DFT results

Sr₂Hg₂PAs in P6̄m2, no. 187
functional: rMS-RPBEl
calculated energy band gap: 0.00 eV

Na2Ga2O2SSe in Pm, +2% biaxial strain in the (001) plane
functional: r²SCAN
energy difference ΔE with respect to the unstrained lattice: 4.516 meV/atom
avg. in-plane stress (+ = tension): 1.857 GPa

Co₂NiSi₃P₆ in C2, no. 5, ε_biax = +1.2% in the (010) plane
functional: r²SCAN
cell volume per atom: 16.7 Å³/atom

kesterite Cu₂ZnGeS₄
functional: r²SCAN
remark: without LO-TO splitting
highest-frequency Γ mode without LO–TO splitting: 367 cm^-1

Mg₂AgSb in Fm3̄m, no. 225
functional: GGA-PBEsol
remark: without LO-TO splitting
highest-frequency Γ mode without LO–TO splitting: 196 cm^-1

Ca2IrRhAg in Cm
functional: r2SCAN+SOC
near-Fermi-level density of states (DOS, window half-width ≈ 0.4 eV): 0.578 states/eV per atom
mixing energy relative to Ca₂Rh₂Ag and Ca₂Ir₂Ag in the Immm structure: 14.25 meV/atom

Ba₂SrCaSb₂ in P4̄m2, no. 115
functional: r²SCAN
softest optical mode frequency at q = 0 (negative if unstable): 40.86 cm^-1

ZnGa2SeSTe2 in P1, -1% biaxial strain in the (100) plane
functional: DD-PBE0
calculated energy band gap: 2.05 eV

GeO₂ in Ama2, no. 40
functional: HSE
cell volume per atom: 16.8 Å³/atom
experimental value: GeO2 (P42/mnm): volume = 9.23 Å³/atom (diffraction)

Sc₂CuAl in Amm2, no. 38
functional: GGA-PBEsol
incompressibility: 83 GPa

Na2LiAg3C6 in R32
functional: r2SCAN+D3(BJ)-ATM
average ε_∞: 3.578
long-wavelength index of refraction (isotropic average): 1.892
n_e − n_o: 0.465

Na₂MgC₂O₆ in R3̄m, no. 166
functional: GGA-PBEsol
cell volume per atom: 10.6 Å³/atom
experimental value: Na2MgC2O6 (R-3): volume = 10.54 Å³/atom (diffraction)

Co₂Pd₃Pt₃ in Fmmm, no. 69
functional: optB86b-vdW
near-Fermi-level density of states (DOS, window half-width ≈ 0.4 eV): 1.439 states/eV per atom
electron spin polarization in an energy window around E_F: -50.45 %
maximum atom-resolved spin moment: 1.970 μ_B

ZnCdSSe in Cm, no. 8, ε_biax = +0.5% in the (001) plane
functional: GGA-PBEsol
cell volume per atom: 23.6 Å³/atom

CaBeF₄ in I4₁/a, no. 88, under +3.6% shear between [110] and [001]
functional: r²SCAN
energy difference ΔE with respect to the unstrained lattice: 2.119 meV/atom
shearing stress (τ): 1.743 GPa

BeZnSe₂ in I4̄2d, no. 122
functional: HSE
calculated energy band gap: 3.64 eV

Cu₂CdSiSSe₃ in Cm, no. 8, uniaxial strain ∥ [100]: +1.6%, transverse dimensions constant
functional: HSE
average nearest-neighbor distance: 2.309 Å
shortest bond length from Cd to its first coordination sphere: 2.615 Å
longest Cd–neighbour distance in the first coordination sphere: 2.698 Å

ZrTaNb2 in Fm-3m
functional: PET-OMAD-S (machine-learned potential)
v_L (polycrystal): 3.813 km s⁻¹
speed of sound (shear waves, polycrystal): 1.123 km s⁻¹
elastic Debye temperature θ_D: 144.4 K

InAlGa₂As₂Sb₂ in Pm, no. 6
functional: GGA-PBEsol
v_L (polycrystal): 4.280 km s⁻¹
speed of sound (shear waves, polycrystal): 2.389 km s⁻¹
elastic Debye temperature θ_D: 264.0 K

HgWN₂ in P6₃/mmc, no. 194
functional: HSE
remark: doubtful: it includes the strain energy of another functional's geometry
enthalpy of formation: 0.27 eV per atom

Ti₃Zn₂NiInAl₂ in Amm2, no. 38
functional: r²SCAN
enthalpy of formation: -0.36 eV per atom

Sc2CuAg in P4/mmm
functional: LDA
remark: doubtful: it includes the strain energy of another functional's geometry
enthalpy of formation: -0.28 eV per atom

delafossite YCuO₂ in R3̄m, no. 166
functional: M06-SX
calculated energy band gap: 4.34 eV
experimental value: YCuO2 (phase not stated): optical gap = 3.5 eV

LaZnAl in Imm2, no. 44, +2% (001) biaxial strain, out-of-plane dimension fixed
functional: TM
near-Fermi-level density of states (DOS, window half-width ≈ 0.2 eV): 0.535 states/eV per atom